Simulation summary

Calculations on AlB3N4 (P-4m2) with r2SCAN+D3(BJ) yield a calculated smallest direct gap of 4.066 eV.

Calculations on cubic CuPdRb2F6 (Fm-3m) with r2SCAN+rVV10 yield a magnetic moment of 0.10 μB per atom.

With DFT-r2SCAN, we obtain for CuMoO4-III (P-1) (-4.5% biaxial strain in the (010) plane, other dimensions held) (remark: not the ground state; doubtful: two programs disagree under PBEsol) a magnetic moment of 0.17 μB per atom.

With MACE-MPA-0 (machine-learned potential), we obtain for In4Al3N2Sb5 (R3m) a lowest optical phonon at the zone centre (negative if imaginary) of -139.6 cm⁻¹.

Calculations on orthorhombic AlHf2N3 (Immm) (in the unit cell of Hf2ZrN3) with DFT-r2SCAN yield a lowest optical phonon at the zone centre (negative if imaginary) of -100.3 cm⁻¹.

Calculations on cubic ZnMgLi2 (Fm-3m) with LAK yield a formation energy of -0.10 eV per atom.

With SCAN+rVV10, we obtain for cubic In3AlN4 (P-43m) an energy of mixing from AlN and InN in the F-43m structure of 36.03 meV/atom.

Calculations on tetragonal CuNi2Ti (P4/mmm) with PBEsol+DMFT yield a largest lasting moment of a d shell in the paramagnet of 0.072 μB, a largest instantaneous moment of a d shell of 1.608 μB and a mass enhancement of the quasiparticles of 1.225.

Calculations on Te2Se (P63mc) (+2% uniaxial strain along [1-100]) with HSE06+D3 yield a lowest optical phonon at the zone centre (negative if imaginary) of 14.94 cm⁻¹.

Calculations on hexagonal LiO (P-62m) (+1% axial strain in the [1-100] direction) with DFT (LDA) yield a calculated smallest direct gap of 3.058 eV. Experimentally, unstrained LiO (P63/mmc) has an optical gap of 3.0 eV (powder, 295 K, UV/Vis diffuse reflectance).

Calculations on rhombohedral Zn2Cd2S3Te (R3m) with r2SCAN+D4 yield a formation energy of -0.76 eV per atom.

Calculations on cubic C (Fd-3m) (-2.4% axial strain in the [111] direction) with r2SCAN+D4 yield a static dielectric constant of 5.7. When unstrained C (Fd-3m) is measured, the static permittivity is 5.7 (roughly).